Computed values

1. fluorite-type LaH2 [Fm-3m]: AM05 lattice constant a 5.606 Å; vs observed: a = 5.669 Å (fcc)
2. Na5Al3F14 [P4/mnc]: HSEsol cell volume per atom 11.3 Å3/atom; vs observed: volume = 11.63 Å³/atom (diffraction)
3. NbSbO4 [Pna21, no. 33]: PBE+D3 (remark: of the electrons alone, at long wavelengths) index of refraction 2.49, optical birefringence 0.0689; vs observed: refractive index = 2.419 (stibiocolumbite, at 589 nm, middle principal value, natural mineral, may contain Ta)
4. Ag2In2GeSe6 [Cc, no. 9]: rVV10 calculated minimum vertical gap between the valence and conduction bands 0.15 eV; vs observed: optical gap = 1.59 eV (single crystal, 200 K)
5. rock-salt KBr [Fm-3m], on the r2SCAN+rVV10 structure: r²SCAN+rVV10 with independent particles and HSE06's gap, where absorption reaches 1 per μm calculated optical bandgap 5.69 eV; vs observed: band gap = 7.4 eV
6. cubic aluminum nitride [F-43m, no. 216]: PBE0 zone-center transverse-optic mode frequency ωTO 664 cm⁻¹; vs observed: zone-centre TO phonon = 651 cm⁻¹ (zincblende)
7. spinel CdCr2Se4 [Fd-3m]: r²SCAN+rVV10 cohesive energy per atom 3.63 eV atom⁻¹
8. zinc-blende GaAs [F-43m]: DFT-LDA maximum phonon frequency at Γ with the non-analytical term correction 286 cm⁻¹, νLO(Γ) 286 cm⁻¹; vs observed: zone-centre LO phonon = 36.7 meV (zincblende)
9. gamma-silicon nitride [Fd-3m, no. 227], r2SCAN-optimized structure: G0W0 from PBE calculated energy band gap 5.21 eV; vs observed: band gap = 5.05 eV (γ, spinel)
10. AgI [F-43m]: DFT-LDA optical dielectric constant 5.93; vs observed: electronic permittivity = 4.9 (zincblende)
11. rocksalt lanthanum antimonide: GGA-PBE E_f -1.27 eV atom⁻¹; vs observed: formation enthalpy = -1.353 eV/atom (300 K, direct-reaction isoperibol calorimetry)
12. rutile NiF2 [P42/mnm]: r²SCAN+U elastic stiffness c33 222 GPa, elastic stiffness c44 45.1 GPa, elastic stiffness c66 104 GPa; vs observed: C33 = 220.8 GPa (300 K, ultrasonic pulse superposition), C44 = 46.5 GPa (300 K, ultrasonic pulse superposition), C66 = 99.4 GPa (300 K, ultrasonic pulse superposition)
13. La2Zr2O7 (lanthanum zirconate) [Fd-3m, no. 227]: PBE+D3 bulk elastic modulus 163 GPa; vs observed: bulk modulus = 168 GPa (powder, synchrotron XRD in a diamond anvil cell)
14. SrO2 (strontium peroxide) [I4/mmm, no. 139]: PET-OMat (a learned potential that was trained on PBE), at its own relaxed structure and not DFT's E_f -1.88 eV atom⁻¹; vs observed: formation enthalpy = -2.22 eV/atom (298 K)
15. delafossite PdCrO2: PBE+U (remark: in its own antiferromagnetic order) net magnetic moment μ 0.00 μ_B/atom
16. fcc cesium: r²SCAN cohesive energy per atom 0.68 eV atom⁻¹; vs observed: Cs (Im-3m): cohesive energy = 0.788 eV per atom (atomisation enthalpy)
17. Ni2MnGa [Fm-3m]: rev-vdW-DF2 lattice constant a 5.766 Å; vs observed: a = 5.825 Å (L2_1, 298 K)
18. β-gallium oxide [C2/m, no. 12], r2SCAN-optimized structure: r²SCAN with independent particles and G0W0's gap optical dielectric constant 3.32; vs observed: electronic permittivity = 3.57 (β)
19. NaCaB5O6(OH)6·5H2O [P-1]: r²SCANh bulk elastic modulus 39 GPa
20. zincblende silicon carbide: MS2 (remark: without LO-TO splitting) top zone-centre optical mode 811 cm⁻¹; vs observed: highest zone-centre phonon = 797.5 cm⁻¹ (3C (zinc blende), 292 K, FTIR reflectance)
21. tetragonal cesium superoxide [I4/mmm, no. 139]: optB88-vdW lattice constant a 4.349 Å, unit cell dimension c 7.255 Å; vs observed: a = 4.459, c = 7.332 Å (290 K, time-of-flight neutron powder diffraction)
22. Sr2SnS3F2 [Pnma, no. 62]: MS2 E_f -2.25 eV atom⁻¹
23. rock-salt ZrN [Fm-3m]: BEEF-vdW lattice constant a 4.603 Å; vs observed: a = 4.61 Å (rock salt)
24. CdI2-type MgI2 [P-3m1]: vdW-DF3-opt2 calculated energy band gap 3.34 eV